ordered ZrSe₁.₅S₀.₅, atomically thin sheet | HSE06@PBE | electron affinity 4.77 eV
WSSe (P-3m1), sheet, 1 layer | vdW-DF-cx (remark: doubtful) | electron affinity 3.39 eV
chromium sulfide bromide (CrSBr), atomically thin sheet | LDA | electron affinity 5.22 eV
hexagonal cadmium sulfide(10-10) slab, 14.3 Å thick | PBEsol | electron affinity 4.60 eV; vs measured: CdS (P63mc): electron affinity = 4.8 eV (single crystal, photoemission)
monoclinic ordered Mg₀.₂₅Cd₀.₇₅O(010) slab (No. 8), 8.9 Å thick | PBE | electron affinity 4.79 eV
monoclinic gallium(III) sulfide(010) slab (No. 9), 6.3 Å thick | LDA | electron affinity 4.67 eV
rock-salt ScN (Fm-3m), (110) surface, 9.5 Å film | revPBE | electron affinity 2.38 eV
monoclinic ordered Ge₀.₅Si₀.₅O₂(010) slab (No. 14), 4.3 Å thick | HSE06@PBE | electron affinity 5.06 eV
diamond cubic silicon(001) slab, slab thickness 6.8 Å, H-passivated | r2SCAN | electron affinity 3.55 eV
InAl2As3 (I-4m2), (100) surface, 8.2 Å film | LDA | electron affinity 4.38 eV
LuN (Fm-3m), (001) surface, 11.7 Å film | PBEsol | electron affinity 3.28 eV
TiO2, (101) film, about 10 Å thick | LDA | electron affinity 4.88 eV